First-principles data

PBE predicts that orthorhombic Ni5PdFeMn in Amm2 (-1.5% biaxial strain in the (001) plane) has a lattice constant a of 3.558 Å, a lattice constant b of 7.133 Å, a lattice constant c of 7.399 Å, a density of 9.032 g/cm³, a mean distance to the nearest neighbour of 2.491 Å and a shortest distance from Ni to its first shell of neighbours of 2.468 Å. PBE predicts that Bi2TiAlO6 in P4/mmm (at 9 GPa) has a lattice constant a of 3.839 Å, a lattice constant c of 7.645 Å, a density of 8.679 g/cm³, a mean distance to the nearest neighbour of 2.045 Å, a shortest distance from Bi to its first shell of neighbours of 2.634 Å and a longest distance from Bi to its first shell of neighbours of 2.786 Å. PBEsol predicts that tetragonal CoCdO2 in P-4m2 (-0.5% uniaxial strain along [110]) has a lattice constant a of 3.338 Å, a lattice constant c of 4.824 Å, a density of 6.282 g/cm³, a mean distance to the nearest neighbour of 1.998 Å, a shortest distance from Cd to its first shell of neighbours of 2.211 Å and a longest distance from Cd to its first shell of neighbours of 2.211 Å. PBEsol predicts that rhombohedral TiBaO3 (+4.5% biaxial strain in the (0001) plane) has a lattice constant a of 5.912 Å, a lattice constant c of 6.883 Å, a density of 5.575 g/cm³, a mean distance to the nearest neighbour of 2.048 Å, a shortest distance from O to its first shell of neighbours of 1.864 Å and a longest distance from O to its first shell of neighbours of 1.864 Å. In the lab, unstrained TiBaO3 (P4mm) shows a density of 6.1 g/cm³ (filler, printed as specific gravity). In the lab, unstrained TiBaO3 (R3m) shows a = 5.657, c = 6.957 Å (diffraction). PBEsol predicts that orthorhombic MoHfSi in Pnma (+3% biaxial strain in the (001) plane) has a lattice constant a of 7.109 Å, a lattice constant b of 3.559 Å, a lattice constant c of 7.986 Å, a density of 9.947 g/cm³, a mean distance to the nearest neighbour of 2.598 Å and a shortest distance from Si to its first shell of neighbours of 2.518 Å. PBE predicts that orthorhombic Fe2BaAs4 in Fddd has a lattice constant a of 5.790 Å, a lattice constant b of 9.863 Å and a lattice constant c of 21.16 Å. PBE predicts that orthorhombic Cr2Tm5Si2 in Cmce has a lattice constant a of 15.81 Å, a lattice constant b of 7.268 Å and a lattice constant c of 7.249 Å. PBEsol gives AgPd2FeO4 in C2/m (-3% biaxial strain in the (001) plane) a lattice constant a of 11.63 Å, a lattice constant b of 2.724 Å, a lattice constant c of 6.117 Å, a density of 7.600 g/cm³, a mean distance to the nearest neighbour of 1.919 Å and a shortest distance from Fe to its first shell of neighbours of 1.863 Å.